Computed values

Calculations on BaTe2O6 (Cmcm, #63) with r2SCAN yield a B_0 of 87 GPa. In experiments on BaTe2O6 (Cmcm), the bulk modulus is 88 GPa (synchrotron X-ray diffraction in a diamond-anvil cell).
Calculations on Bi4As3Se (Pm, #6) with r2SCAN+rVV10 yield an atomic volume of 27.7 Å³/atom.
Calculations on a (11-22)-oriented surface of ZnGaIO6 (P312, #149) with r2SCAN+rVV10 yield an electron affinity (semilocal DFT) of 8.07 eV and a semilocal ionization energy of 8.56 eV.
With r2SCAN, we obtain for a (001)-oriented surface of PbGeO4 (I4_1/a, #88) a valence band maximum below the vacuum level of 8.15 eV.